Simulation summary

We ran revPBE on SiGe [P63/mmc] (on the lattice of SiSn) (remark: doubtful) and found that its mean carrier speed at the Fermi energy is 9.967 10⁵ m/s. We ran PBEsol on L10 NiFe [P4/mmm] (+1% biaxial strain in the (001) plane) and found that its net spin moment is 1.60 μB/atom. Experimentally, unstrained NiFe (alloy, Fm-3m) has a saturation moment per atom of 1.64 μB (magnetic induction). We ran HSE06 on a sheet of MnBi2Te4 (isotropic in-plane strain of +0.8%) and found that its electron affinity is 3.81 eV. We ran rev-vdW-DF2 on InB2N3 [C2/m] and found that its ⟨d_NN⟩ (In site, 3-fold coordination) is 2.149 Å.